Computed values

r²SCAN predicts that AlNH3Br3 in R3m (element: N, hole: whole) has a ΔE (1st peak − 1st inflection point) of 0.6 eV. r2SCAN+U predicts that α-VO(SO4) in P4/n has a shear modulus G of 49 GPa and a Young's modulus of 112 GPa. HSEsol gives LaCa3Sb3 in P213 a net spin moment of 0.00 μB/atom. MPB, on r2SCAN with the gap of HSE06 gives Zr4Hf3GeO16 in P1 a lower wavelength bound of a waveguide's anomalous-dispersion regime of 525 nm. rev-vdW-DF2 gives PoTe in Cmcm a net spin moment of 0.00 μB/atom. r²SCAN predicts that wurtzite ZnS in P63mc has a computed band gap of 2.77 eV. In experiments on ZnS (P63mc), the band gap is 3.91 eV (2H, 2 K, gap at Gamma). Boltzmann equation in r2SCAN+rVV10 gives Cu2BaGeSe4 in P3121 a ratio of coherence conductivity κ_c to total lattice thermal conductivity κ_L at 300 K (BTE with the r2SCAN functional) of 12.31 %, a max-to-min anisotropy ratio of the phonon thermal conductivity at 300 K from r²SCAN BTE calculations of 1.07, a worst-direction phonon thermal conductivity k_ph at 300 K (Boltzmann transport, r2SCAN) of 1.58 W m⁻¹ K⁻¹, an average frequency-normalised phonon linewidth at 300 K (Boltzmann transport, r2SCAN) of 3.79 % and a BTE-calculated mean phonon thermal conductivity κ_ph at 300 K using the r²SCAN functional of 1.62 W m⁻¹ K⁻¹. G₀W₀@r2SCAN (with r2SCAN's spin-orbit coupling added) gives RaGe2Te3Se2 in Fd-3m a computed minimum direct band gap (G0W0+SOC) of 1.63 eV and a computed difference between the direct and fundamental band gaps (G0W0+SOC) of 0.03 eV. Boltzmann equation in PET-MAD, on a structure that the potential relaxed and DFT didn't predicts that SnRb2Te3 in P-1 (temperature: 300) has a mean lattice thermal conductivity κ_L at 300 K (BTE, machine learning potential) of 0.33 W m⁻¹ K⁻¹, a κ_ph at 300 K along the most thermally conductive direction, from the BTE using a machine learning potential (MLP) of 0.41 W m⁻¹ K⁻¹, a lattice thermal conductivity along the least conductive direction at 300 K (BTE, machine-learned potential) of 0.21 W m⁻¹ K⁻¹, a max-to-min anisotropy ratio of the phonon thermal conductivity at 300 K from BTE calculations with a machine-learned force field of 1.92, a mean phonon thermal conductivity κ_ph at 300 K for isotopically pure material (Boltzmann transport, machine-learned force field) of 0.33 W m⁻¹ K⁻¹ and an average fractional linewidth Γ/ω at T = 300 K from the phonon BTE with an ML potential of 6.58 %. HSEsol predicts that Sc2CuAsS2 in R3m has a net spin moment of 0.00 μB/atom. r²SCAN predicts that monazite-type YPO4 has a lattice thermal conductivity along the a axis at 300 K from the Boltzmann transport equation with r2SCAN of 3.92 W m⁻¹ K⁻¹, a r2SCAN lattice thermal conductivity κ_L in the b direction at 300 K from the phonon Boltzmann equation of 3.84 W m⁻¹ K⁻¹, a c-axis phonon thermal conductivity κ_ph at T = 300 K (Boltzmann transport equation, r²SCAN meta-GGA) of 3.69 W m⁻¹ K⁻¹, a phonon MFP at 50% of cumulative κ_L at 300 K from the Boltzmann transport equation with r2SCAN of 15.5 nm, an isotopically pure average lattice thermal conductivity at 300 K (r2SCAN, BTE) of 3.73 W m⁻¹ K⁻¹ and a four-phonon contribution to the total scattering rate of heat-carrying phonons at 300 K (BTE, r2SCAN) of 9.3 %. In the lab, YPO4 (I41/amd) shows a thermal conductivity of 12.02 W/(m K) (polycrystal, 98% dense, 293 K, from thermal diffusivity and specific heat). HSE06 gives InSb3O6 in P21/c a computed band gap of 2.54 eV.